Calculated properties

Hf₄PtCu (P4/mmm, tetragonal) | PBEsol | mean atomic volume 18.5 Å3/atom
SrInN (P4/nmm) | PET-MAD-S 1.6 (machine-learned potential) | mean atomic volume 20.9 Å3/atom
rock-salt GaN (Fm-3m), -1% uniaxial strain along [001] | rSCAN | mean atomic volume 9.4 Å3/atom [experimental value: unstrained GaN (P63mc): volume = 11.52 Å³/atom (diffraction)]
Ba₂TlTaO₆ (Fm-3m, cubic), uniaxially strained by +0.8% along [001] | r2SCANh | mean atomic volume 14.9 Å3/atom
cubic sodium antimonide, uniaxially strained by +0.5% along [001] | revM06 | mean atomic volume 25.4 Å3/atom [experimental value: unstrained Na3Sb (P63/mmc): volume = 29.48 Å³/atom (diffraction)]
MgYSn₂ (P4/mmm, tetragonal) | rMS-RPBEl | mean atomic volume 24.8 Å3/atom
Nd₃SrN (Pm-3m, cubic) | r2SCAN (remark: doubtful: the run may have ended in a false, metastable or unconverged electronic or spin state) | mean atomic volume 29.1 Å3/atom
hexagonal cadmium telluride | LDA | mean atomic volume 33.2 Å3/atom [experimental value: CdTe (F-43m): volume = 34.01 Å³/atom (diffraction)]
ordered Sn₀.₅Ge₁.₅C (P3m1, trigonal), external pressure of 7.5 GPa | HSE06 | mean atomic volume 15.8 Å3/atom
dicobalt nitride (Pnnm, orthorhombic), ε_biax = +0.8% in the (001) plane | LDA | mean atomic volume 8.7 Å3/atom [experimental value: unstrained Co2N (Pnnm): volume = 9.52 Å³/atom (diffraction)]
TiPtCuAl (F-43m, cubic) | MACE-MPA-0 (machine-learned potential) | mean atomic volume 14.6 Å3/atom
BaAu₂Si (Pmmn, orthorhombic) | r2SCAN+rVV10 | mean atomic volume 24.6 Å3/atom
ordered In₀.₅Al₀.₅As₀.₅Sb₀.₅ (Pmm2, orthorhombic), external pressure of 1 GPa | AM05 | mean atomic volume 28.2 Å3/atom
KAgO₂ (Cmcm, orthorhombic) | MACE-MPA-0 (machine-learned potential) | mean atomic volume 20.4 Å3/atom
Sb₄Se₃ (R-3m, rhombohedral), external pressure of 1 GPa | PET-OMat-S+D3(BJ) (machine-learned potential) | mean atomic volume 26.7 Å3/atom
HfZr2MoN4 (P3m1) | PET-OMat-S (machine-learned potential) | mean atomic volume 11.4 Å3/atom
Ga3AlPAs3 (P3m1) | SCAN+rVV10 | mean atomic volume 22.0 Å3/atom
SrAl₂Te₄ (I422, tetragonal), ε_biax = -2.25% in the (001) plane | r2SCAN | mean atomic volume 32.7 Å3/atom
LaYTa2O8 (P2), -2.4% biaxial strain in the (001) plane | PBEsol | mean atomic volume 12.5 Å3/atom
Ge₅C (I-4m2, tetragonal) | optB88-vdW | mean atomic volume 20.0 Å3/atom
Sn2HfSiO8 (Cmmm) | PET-MAD-S 1.6+D3(BJ) (machine-learned potential) | mean atomic volume 10.9 Å3/atom
Sn2GeSi (P-4m2) | r2SCAN | mean atomic volume 27.9 Å3/atom
ordered Hf₀.₂₅Zr₀.₅Ti₀.₂₅O₂ (P-42m, tetragonal), ε_biax = +1% in the (100) plane | PBEsol | mean atomic volume 10.8 Å3/atom
Cu₂GeCl₆ (R-3, rhombohedral) | LDA | mean atomic volume 19.1 Å3/atom
Ir₃Si (I4/mcm, tetragonal) | rSCAN | mean atomic volume 13.8 Å3/atom
CsSrH₂F (P4/mmm, tetragonal), external pressure of 1 GPa | PET-MAD-S 1.6 (machine-learned potential) | mean atomic volume 21.5 Å3/atom
2H-tungsten diselenide, uniaxially strained by +3% along [11-20] | r2SCAN+D3(BJ) | mean atomic volume 20.9 Å3/atom [experimental value: unstrained WSe2 (P63/mmc): volume = 20.15 Å³/atom (diffraction)]
sodium nitrite (Amm2, orthorhombic) | MACE-MPA-0 (machine-learned potential) (remark: doubtful: it relaxed to a cell whose proportions differ from the given one's by over 8%) | mean atomic volume 15.6 Å3/atom [experimental value: NaNO2 (Imm2): volume = 13.00 Å³/atom (30 K, diffraction)]
B₄PAsSb₂ (R3m, rhombohedral), uniaxially strained by -1% along [11-20] | LDA | mean atomic volume 14.9 Å3/atom
Zr₃In (P6₃/mmc, hexagonal) | LDA | mean atomic volume 21.1 Å3/atom [experimental value: Zr3In (Pm-3m): volume = 22.18 Å³/atom (diffraction)]
manganese dioxide (Pnnm, orthorhombic), external pressure of 4.5 GPa | AM05 | mean atomic volume 9.0 Å3/atom [experimental value: MnO2 (P42/mnm) at ambient pressure: volume = 9.25 Å³/atom (diffraction)]
Nb₃Sn₂S₅Se₅ (P3m1, trigonal) | r2SCAN+rVV10 | mean atomic volume 22.3 Å3/atom